First-principles data

We ran PBEsol on LiSeSbS (Pm) (remark: without LO-TO splitting) and found that its highest Γ-point phonon frequency is 331 cm^-1.

We ran rMGGAC on Mg3Se2Te (Imm2) (remark: doubtful) and found that its electron band mass is 0.42 m0.

When GaAlSe2 (P-6m2) (on the lattice of GaAlTe2) is calculated with r²SCAN+D3(BJ) (remark: without LO-TO splitting), the highest Γ-point phonon frequency is 422 cm^-1.

When BN (F-43m) (+2% uniaxial strain along [001], other dimensions held) is calculated with r2SCAN, the calculated minimum direct band gap is 9.368 eV. As measured, BN (hexagonal (layered), P63/mmc) has a smallest direct gap of 6.42 eV (film, 300 K, photocurrent excitation spectroscopy).

When Ga2Al4N5P (P3m1) (ε_biax = +0.75% in the (11-20) plane) is calculated with HSEsol+SOC, the calculated band gap is 0.00 eV.

When PbO2 (C2/m) is calculated with r2SCAN, the distance from lead to the closest atom in its first coordination shell is 2.153 Å and the first-shell Pb bond distance (max.) is 2.230 Å.

We ran HSE06 on Na4BaP2 (R-3m) (same cell size and shape as Na4RaP2) and found that its calculated minimum direct band gap is 1.436 eV.

When MoW3N8 (P-6m2) is calculated with PBEsol, the direction-averaged optical dielectric constant is 13.98 and the static refractive index n(0) averaged over directions is 3.739.